- InAg2Sc in Fm-3m, No. 225: r²SCAN average volume per atom 19.1 A^3/atom; vs measured: volume = 18.97 Å³/atom (diffraction)
- Ag3Mg5(001) in I4/mcm, No. 140: r²SCAN work function Φ 3.68 eV
- ordered Al2CSe0.5S0.5 in I-4, No. 82, silver-on-aluminum substitution: r2SCAN, against HSE06's band edges acceptor level above the VBM 1.41 eV, trap depth of the deepest defect level, relative to the nearest band edge 0.88 eV, defect emission peak energy 1.13 eV, classical capture barrier 1.18 eV
- Mo8Sc7FeBa16O48 in I4/mmm, No. 139: r2SCANh calculated density 6.26 g/cm³, decomposition energy ΔE_d (compound minus competing phases) 0 meV/atom
- BiO(CH4N2)(CH4PO3N2)(CH5PO3N2)2(OH)2 in P1, No. 1, gap: HSE06, wavelength: 589, thickness: 500: r²SCAN calculated Kane energy at the minimum direct band gap 0.07 eV
- TiFe2Ca3O8 in P21, No. 4: r2SCAN+U calculated density 4.02 g/cm³, decomposition energy ΔE_d (compound minus competing phases) 9 meV/atom
- AlCsO2 in Fd-3m, No. 227: r²SCAN incompressibility 102 GPa
- Mn4NbTi5 in P4/mmm, No. 123: r²SCAN average volume per atom 14.4 A^3/atom
- Pt4CaSi2 in P42/mnm, No. 136: r²SCAN modulus of elasticity in shear 57 GPa, Young's modulus of elasticity 154 GPa
- HoTaO4 in P2/c: HSE06 (remark: 4f levels left out) calculated smallest direct band-gap energy E_g,dir 6.17 eV
- V2In2O7 in C2/m, No. 12: r2SCAN+rVV10 calculated band gap 0.63 eV
- La2Sr2O5 in Cmcm, No. 63: derived from HSE06, and from the study of doping limits (r2SCAN, against HSE06's band edges) Fermi energy range ΔE_F between the two doping limits 2.74 eV
- RuMg3O6 in R3, No. 146: r²SCAN average volume per atom 10.3 A^3/atom
- InBiTe in P-3m1, No. 164: r2SCAN+rVV10 average volume per atom 36.6 A^3/atom
- Nb15BaN20 in Cm, No. 8: r²SCAN calculated density 6.92 g/cm³, decomposition energy ΔE_d (compound minus competing phases) 180 meV/atom, cohesive energy per atom 6.47 eV/atom, DOS(E_F) 0.18 per eV per atom
- scheelite-type VErO4(001): band alignment in G0W0 (on r2SCAN's bands) (remark: 4f levels left out) E_vac − E_VBM at the G0W0 level 8.60 eV, depth of the G0W0 quasiparticle conduction band edge below the vacuum level 3.92 eV, G₀W₀ band-edge margin for HER at pH 7 0.10 eV, depth of the G₀W₀ valence band maximum below the water oxidation level at pH 7 3.34 eV, limiting driving force for water splitting at pH 7 on the most stable surface (G0W0) 0.10 eV
- IrRh3 in Pm-3m, No. 221: r²SCAN ΔE_f -0.01 eV/atom
- Co5Ti3B2 in P4/mbm, No. 127: r²SCAN calculated density 7.06 g/cm³, decomposition energy ΔE_d (compound minus competing phases) 15 meV/atom, DOS(E_F) 0.37 per eV per atom
- In2AgAsSe2(001) in I-4m2, No. 119: r2SCAN+rVV10 surface formation energy 0.32 J/m2
- In5As3Se3 in Cm, No. 8: r2SCAN+rVV10 average volume per atom 28.6 A^3/atom
- SnCu3 in P63/mmc, No. 194, element: Sn: r2SCAN, calibrated isomer shift δ(¹¹⁹Sn) 1.61 mm/s
- La3SiN in Pnma, No. 62, compare: mixture: PBEsol V_0 (PBEsol) 24.17 A^3/atom, E_form at the PBEsol level -0.887 eV/atom, highest PBEsol on-site magnetic moment 0.00 μ_B
- Pd3Mg2Y3(11-20) in P63/mcm, No. 193: r²SCAN surface formation energy 1.15 J/m2
- InPt2Te3 in P-3m1, No. 164: r2SCAN+rVV10 total magnetic moment per atom 0.00 μB/atom